Simulation summary

Q: What does DFT (PBE) give for face-centered cubic Rh(111) (film thickness 6.6 Å)?
A: The density of states within about 0.2 eV of the Fermi energy is 1.746 states/eV per atom.

Q: What does DFT (PBEsol) give for Ge1 Si3 (C2/m)?
A: The mean atomic volume is 20.8 A^3/atom.

Task: estimate the DFT (PBEsol) result for a 2D slab of 1T-CrTe2 (4-layer-thick film).
Answer: calculated energy gap 0.00 eV

Q: What does SevenNet-l3i5 (machine-learned potential) give for the Se(Na)^{0} defect in Na1 Sb1 Se1 Te1 (R3m) (28-atom supercell, referenced to the pure elements)?
A: The formation enthalpy is 2.14 eV.

Task: estimate the AM05 result for the v(Zn)^{0} defect in Al1 Sc2 Zn1 (Fm-3m) (32-atom supercell).
Answer: density of states within about 0.4 eV of the Fermi energy 0.691 states/eV per atom

Q: What does PET-OMAD-S (machine-learned potential) give for Rh1 Ru3 (Pm-3m)?
A: The Hill-averaged shear modulus G_H is 209.6 GPa, the E_Hill is 513.0 GPa, the maximum zone-centre vibrational frequency of the computational cell is 183.2 cm-1, the ΔE_mix vs. Fm-3m Ru and Fm-3m Rh is 8.700 meV/atom, the VRH Poisson's ratio is 0.224 and the speed of sound (longitudinal, polycrystalline) is 6.837 km s⁻¹.

Q: What does DFT (PBEsol) give for B2Nb2S7O (Cm)?
A: The average O nearest-neighbor distance is 1.397 Å and the average S nearest-neighbor distance is 1.927 Å.

Q: What does DFT (PBEsol) give for a neutral Li vacancy (site 4 of 4) in Li4Rh2ZnPb (R3m) (32-atom cell)?
A: The average outward breathing displacement of the defect's nearest neighbours is -0.063 Å and the greatest distance moved by any host atom is 0.275 Å.

Task: estimate the MS2 result for As2 Ca1 Cd2(11-20) (P-3m1) (film thickness 4.5 Å) (remark: doubtful: it includes the strain energy of another functional's geometry).
Answer: surface energy γ 0.65 J/m²

Q: What does DFT-LDA give for K2 S1(111) (Fm-3m) (film thickness 8.6 Å)?
A: The ionisation energy is 3.08 eV.

Task: estimate the DFT (PBE) result for Al1 Ga2 P3(010) (Imm2) (film thickness 17.5 Å).
Answer: ionisation energy 5.48 eV

Task: estimate the DFT (PBEsol) result for N1 Ti1 (P63/mmc).
Answer: cell parameter a 2.910 Å, unit-cell edge length c 5.065 Å, mass density 5.532 g/cm3, average nearest-neighbor distance ⟨d_NN⟩ 2.104 Å and minimum distance between any two atoms 2.104 Å
Experimentally, N1 Ti1 (cubic (fcc), Fm-3m) has a density of 5.4 g/cm³.

Task: estimate the DFT (PBEsol) result for a neutral Al vacancy in Ti2GaAl (Cmmm) (under +0.75% of biaxial strain in the (100) plane ({100} on the underlying tetragonal axes), 32-atom cell).
Answer: density of states within about 0.4 eV of the Fermi energy 0.863 states/eV per atom

Task: estimate the DFT (PBEsol) result for Sb substituting for Ge (site 1 of 3) in SnGe (P3m1) (1 in 12).
Answer: energy of substitution 0.32 eV

Q: What does DFT-LDA give for cubic LaOF (F-43m) (remark: doubtful: it includes the strain energy of another functional's geometry)?
A: The formation energy from the elements is -4.03 eV/atom.
In the lab, LaOF (R-3m) shows a formation enthalpy of -1211 kJ/mol (powder, 298 K, oxide melt drop solution calorimetry).

Task: estimate the DFT (r2SCAN) result for Hf1 Si2 Ti1(100) (Pmn21) (film thickness 3.7 Å).
Answer: WF 4.18 eV

Task: estimate the DFT (PBE) result for La1 Lu1 O3(100) (Pnma) (film thickness 5.9 Å) (remark: doubtful: it includes the strain energy of another functional's geometry).
Answer: surface energy γ 1.00 J/m²

Q: What does PBE+D3(BJ) give for Hf1 S4 V1 (P2/m)?
A: The formation energy from the elements is -1.27 eV/atom.

Task: estimate the DFT (PBEsol) result for a neutral O vacancy (next to 1 Al and 2 Ga) in InGa2AlO6 (Cm) (30-atom cell, from the pure elements).
Answer: formation enthalpy 5.19 eV

Q: What does DFT (PBE) give for the (110) surface of zinc-blende SnC (F-43m) (3.6 Å film, hydrogen-capped)?
A: The slab thickness between the outermost non-H nuclei is 1.809 Å and the d_min (non-H atoms only) is 2.175 Å.

Q: What does PET-OMat-S (machine-learned potential) give for C1 N1 Zr2(110) (P4/mmm) (film thickness 7.0 Å)?
A: The surface energy γ is 1.36 J/m².

Task: estimate the DFT (PBE) result for hexagonal CdS(10-10) (film thickness 3.6 Å).
Answer: CBM depth below vacuum 3.66 eV
As measured, CdS (P63mc) has an electron affinity of 4.5 eV.

Q: What does DFT-LDA give for the Zr(Ti)^{0} defect in S6 Ti2 Zr1 (P-3m1) (36-atom supercell, referenced to the pure elements) (remark: doubtful: it includes the strain energy of another functional's geometry)?
A: The formation enthalpy is -0.87 eV.

Task: estimate the DFT (PBEsol) result for beta-Si3N4(0001) (film thickness 7.3 Å).
Answer: ionisation energy 5.82 eV

Q: What does DFT (PBEsol) give for B1 Co3 (Pnma)?
A: The formation energy from the elements is -0.22 eV/atom.

Task: estimate the DFT (r2SCAN) result for S2 Sn1(110) (I-42d) (film thickness 9.7 Å).
Answer: CBM depth below vacuum 4.80 eV
When S2 Sn1 (P-3m1) is measured, the electron affinity is 4.16 eV (single crystal, 300 K, slight surface contamination, possible band bending, XPS and IPES).

Q: What does SevenNet-0 (machine-learned potential) give for δ-WN(11-20) (P-6m2) (film thickness 5.7 Å)?
A: The surface energy γ is 1.11 J/m².

Task: estimate the SCAN result for Ge5 Si1 (P21).
Answer: formation energy from the elements 0.19 eV/atom

Task: estimate the DFT (PBE) result for the Si(N) defect in a sheet of B1 N1 (substitution level 1/16) (remark: doubtful).
Answer: CBM depth below vacuum 4.49 eV

Task: estimate the DFT (PBE) result for the (11-20) surface of SrMg2Bi2 (P-3m1) (7.3 Å film).
Answer: CBM depth below vacuum 3.64 eV

Task: estimate the DFT (PBE) result for Sb4 Se3 Te3(010) (C2/m) (film thickness 8.3 Å).
Answer: ionisation energy 4.76 eV

Q: What does PW91 give for the (001) surface of CoFe (Cmme) (7.9 Å film)?
A: The net spin moment is 2.18 Bohr magnetons per atom.